First-principles data

filled skutterudite Ru4LaP12, (111)-plane biaxial strain: -0.8% by DFT-r2SCAN => unit cell dimension a 8.049 angstrom, density 5.828 g/cm^3, nearest-neighbor distance averaged over all atoms 2.342 angstrom, minimum first-shell distance around P 2.276 angstrom, maximum distance from P to its first-shell neighbors 2.363 angstrom, lattice strain Δd/d0 of the (111) planes 0.489 % [measured: unstrained Ru4LaP12 (filled skutterudite, Im-3): a = 8.06 Å]
hexagonal Nb5N6 (space group #193), (11-20)-plane biaxial strain: +1% by DFT-PBE (remark: doubtful) => density of states N(E) averaged over approximately EF ± 0.4 eV 0.292 states/eV per atom
rhombohedral Pd2LaSi (space group #166) by DFT-PBE => V/N 20.6 Å3/atom
GeBiInTe4, 2D slab, strained -1% along both in-plane axes by DFT (LDA) (remark: doubtful) => ionization energy 5.10 eV
alpha-AlNaO2 (space group #166), (0001)-plane biaxial strain: -2.4% by PBE+D3 => E(ε) − E(0) 14.53 meV/atom, mean in-plane stress (negative in compression) -10.74 GPa
tetragonal PtCoSi2 (space group #99) by DFT-PBE (remark: doubtful) => density of states N(E) averaged over approximately EF ± 0.2 eV 0.499 states/eV per atom
SiNb2N3 (space group P-3m1), -3.6% biaxial strain in the (0001) plane, other dimensions held by DFT-PBE => density of states N(E) averaged over approximately EF ± 0.4 eV 0.290 states/eV per atom, E(ε) − E(0) 62.68 meV/atom, mean in-plane stress (negative in compression) -30.67 GPa
orthorhombic In12CuAg2Au (space group #25), pressure: 1 GPa by LDA+SOC => density of states N(E) averaged over approximately EF ± 0.4 eV 0.351 states/eV per atom
β-GaSe (space group P63/mmc) by vdW-DF-C09 => enthalpy of formation -0.58 eV atom⁻¹ [measured: GaSe (phase not stated): formation enthalpy -38 kcal/mol (298 K)]
wurtzite AlSb, +3% shear, axes [1-100] and [0001] by PW91 => computed minimum direct energy gap 0.968 eV [measured: unstrained AlSb (F-43m): smallest direct gap 2.21 eV (298 K)]
tetragonal ordered Hf0.5Zr0.5S2 (space group #119) by DFT-r2SCAN => elastic tensor component C33 47.41 GPa, elastic tensor component C44 26.00 GPa, VRH Poisson's ratio 0.256, speed of sound (longitudinal, polycrystalline) 4.760 km s⁻¹, transverse acoustic velocity vT in polycrystalline form 2.727 km s⁻¹, elastic Debye temperature θD 313.4 K
hexagonal YMg (space group #187) by DFT-r2SCAN => V/N 28.7 Å3/atom [measured: YMg (Pm-3m): volume 27.20 Å³/atom (diffraction)]